Calculated properties

1. Ge7C (space group Amm2): MS2 density of electronic states g(E) within roughly 0.2 eV on either side of the Fermi level 0.095 states/eV per atom
2. W3Re (space group P2/m): PBEsol density of electronic states g(E) within roughly 0.2 eV on either side of the Fermi level 0.715 states/eV per atom, mean Fermi velocity ⟨vF⟩ 6.109 10⁵ m/s, G_Hill 154.1 GPa, aggregate Young's modulus Y (VRH) 401.4 GPa, Poisson's ratio (Voigt–Reuss–Hill average) 0.302, longitudinal sound velocity vl (polycrystalline) 5.234 km/s
3. B2NAs (space group R3m): PBE density of electronic states g(E) within roughly 0.2 eV on either side of the Fermi level 0.038 states/eV per atom
4. GeTe (space group P63/mmc): r2SCAN (remark: doubtful) density of electronic states g(E) within roughly 0.2 eV on either side of the Fermi level 0.136 states/eV per atom
5. AuBO2 (space group R-3m): revPBE (remark: doubtful) density of electronic states g(E) within roughly 0.2 eV on either side of the Fermi level 0.285 states/eV per atom
6. CSi7 (space group Amm2), -1.2% biaxial strain in the (100) plane: PBEsol density of electronic states g(E) within roughly 0.2 eV on either side of the Fermi level 0.116 states/eV per atom, ΔE vs. the undeformed cell 3.386 meV atom⁻¹, mean in-plane normal stress in the tension-positive convention -2.638 GPa
7. CoNiAl2 (space group Pmm2): AM05 density of electronic states g(E) within roughly 0.2 eV on either side of the Fermi level 0.637 states/eV per atom, mean Fermi velocity ⟨vF⟩ 3.026 10⁵ m/s
8. face-centered cubic titanium: rev-vdW-DF2 density of electronic states g(E) within roughly 0.2 eV on either side of the Fermi level 1.694 states/eV per atom, mean Fermi velocity ⟨vF⟩ 3.500 10⁵ m/s, G_Hill 36.61 GPa, aggregate Young's modulus Y (VRH) 99.14 GPa, elastic constant C11 139.2 GPa, elastic constant C12 100.1 GPa [measured: Ti (P63/mmc): shear modulus 43.8 GPa (293 K, isotropic aggregate), Young's modulus 103 GPa (298 K, wire)]
9. Mo6PtAl (space group Pm-3): RPBE (remark: doubtful) density of electronic states g(E) within roughly 0.2 eV on either side of the Fermi level 0.631 states/eV per atom
10. Ni3Ag3Sn2 (space group P4mm): r2SCAN density of electronic states g(E) within roughly 0.2 eV on either side of the Fermi level 0.538 states/eV per atom
11. InAgF2Cl2 (space group P4mm), at 1 GPa: r2SCAN density of electronic states g(E) within roughly 0.2 eV on either side of the Fermi level 0.184 states/eV per atom
12. TaNb2P3 (space group I4/mmm), at 12 GPa: LAK density of electronic states g(E) within roughly 0.2 eV on either side of the Fermi level 0.641 states/eV per atom
13. 1T''-niobium(IV) telluride, +1.6% biaxial strain in the (001) plane, other dimensions held: r2SCAN+D3(BJ) density of electronic states g(E) within roughly 0.2 eV on either side of the Fermi level 0.405 states/eV per atom, ΔE vs. the undeformed cell 3.841 meV atom⁻¹, mean in-plane normal stress in the tension-positive convention 1.526 GPa
14. Pb2TiNbO6 (space group Pmm2): r2SCAN+rVV10 density of electronic states g(E) within roughly 0.2 eV on either side of the Fermi level 0.249 states/eV per atom
15. α-elemental tantalum, at 5 GPa: r2SCAN+rVV10 density of electronic states g(E) within roughly 0.2 eV on either side of the Fermi level 1.216 states/eV per atom, mean Fermi velocity ⟨vF⟩ 6.403 10⁵ m/s, Drude plasma energy ħω_p averaged over directions 9.143 eV, ρ0λ averaged over transport directions 4.204 10⁻¹⁶ Ω m² [measured: Ta (Im-3m) at ambient pressure: plasma energy 7.2 eV (295 K, Drude fit)]
16. Ti4Al2CN (space group P-3m1): revPBE density of electronic states g(E) within roughly 0.2 eV on either side of the Fermi level 0.450 states/eV per atom